Simulation summary

Calculations on Co<sub>6</sub>LiP<sub>4</sub> (P-6m2, hexagonal) with DFT-PBE yield a highest spin magnetic moment among all atomic sites of 0.000 Bohr magnetons. Calculations on chromium tantalate (I4<sub>1</sub>md, tetragonal) with DFT-HSE06 yield a highest spin magnetic moment among all atomic sites of 2.886 Bohr magnetons. Calculations on MnCl2 (C2/m) (+1% uniaxial strain along [100]) with vdW-DF-cx yield a highest spin magnetic moment among all atomic sites of 4.569 Bohr magnetons, a strain energy E<sub>s</sub> of 0.327 meV per atom and a uniaxial stress (tension positive) of 0.476 GPa. Calculations on ZrTi<sub>2</sub>SrO<sub>6</sub> (P4/mmm, tetragonal) with DFT-r2SCAN (remark: doubtful) yield a highest spin magnetic moment among all atomic sites of 0.014 Bohr magnetons. Calculations on Mo2Co (Fm-3m) with MS2 (remark: not the ground state; doubtful) yield a highest spin magnetic moment among all atomic sites of 1.159 Bohr magnetons. With DFT-PBE, we obtain for Ti11Cr2In3 (Pmm2) a highest spin magnetic moment among all atomic sites of 2.040 Bohr magnetons. With DFT-PBEsol, we obtain for Co3Sn2S2 (R-3m) (+0.5% biaxial strain in the (0001) plane) a highest spin magnetic moment among all atomic sites of 0.349 Bohr magnetons. Experimentally, unstrained Co3Sn2S2 (rhombohedral shandite, R-3m) has an ordered moment of 0.3 μB (for Co, earlier transport measurements as cited). Calculations on HfNiCd (P-62m) with DFT-PBE yield a highest spin magnetic moment among all atomic sites of 0.000 Bohr magnetons. With DFT-PBE, we obtain for TiBiSc2O6 (R3) a highest spin magnetic moment among all atomic sites of 0.319 Bohr magnetons. Calculations on Bi<sub>2</sub>DyO<sub>4</sub>I (P4/mmm, tetragonal) with rSCAN yield a highest spin magnetic moment among all atomic sites of 4.850 Bohr magnetons. Calculations on Ru3HgC (Pm-3m) (-1% uniaxial strain along [110]) with DFT-PBEsol (remark: doubtful) yield a highest spin magnetic moment among all atomic sites of 0.000 Bohr magnetons, a strain energy E<sub>s</sub> of 1.265 meV per atom and a uniaxial stress (tension positive) of -3.013 GPa. Calculations on NiMoO3F2 (Cmcm) with PBE+U yield a highest spin magnetic moment among all atomic sites of 1.840 Bohr magnetons. With PBE+U, we obtain for VRb<sub>2</sub>O<sub>3</sub> (Cmce, orthorhombic) a highest spin magnetic moment among all atomic sites of 0.930 Bohr magnetons. Calculations on Fe<sub>4</sub>TiLi<sub>3</sub>O<sub>8</sub> (P-1, triclinic) with PBE+U yield a highest spin magnetic moment among all atomic sites of 4.230 Bohr magnetons. With DFT-r2SCAN, we obtain for V<sub>3</sub>Cr<sub>4</sub>KO<sub>12</sub> (R-3, rhombohedral) a highest spin magnetic moment among all atomic sites of 3.090 Bohr magnetons. Calculations on CdCuV2O7 (C2) with DFT-r2SCAN yield a highest spin magnetic moment among all atomic sites of 0.680 Bohr magnetons. With PBE+U, we obtain for PdMn<sub>3</sub>Rb<sub>2</sub>O<sub>6</sub> (R3m, rhombohedral) a highest spin magnetic moment among all atomic sites of 3.750 Bohr magnetons. With PBE+U, we obtain for NaMnTaO4 (P4122) a highest spin magnetic moment among all atomic sites of 4.600 Bohr magnetons. Calculations on ordered MnSe<sub>0.5</sub>Te<sub>0.5</sub> (P-6m2, hexagonal) with DFT-PBE yield a highest spin magnetic moment among all atomic sites of 4.009 Bohr magnetons. With DFT-r2SCAN, we obtain for inverse trirutile Mn<sub>2</sub>TeO<sub>6</sub> (P4<sub>2</sub>/mnm, tetragonal) a highest spin magnetic moment among all atomic sites of 3.810 Bohr magnetons. Calculations on GaFeLa<sub>2</sub>O<sub>6</sub> (R-3, rhombohedral) (keeping the La<sub>2</sub>FeAlO<sub>6</sub> lattice) with DFT-r2SCAN yield a highest spin magnetic moment among all atomic sites of 4.086 Bohr magnetons. With DFT-PBEsol, we obtain for monoclinic La2MnSnO6 (C2/m) (+2% [100] uniaxial strain) a highest spin magnetic moment among all atomic sites of 3.958 Bohr magnetons, a strain energy E<sub>s</sub> of 2.177 meV per atom and a uniaxial stress (tension positive) of 2.714 GPa. With DFT-r2SCAN, we obtain for Fe<sub>2</sub>Rh<sub>3</sub>LiO<sub>8</sub> (R3m, rhombohedral) a highest spin magnetic moment among all atomic sites of 4.030 Bohr magnetons. With PBE+U, we obtain for Mn<sub>4</sub>LuB<sub>3</sub>O<sub>10</sub> (Cm, monoclinic) a highest spin magnetic moment among all atomic sites of 4.640 Bohr magnetons.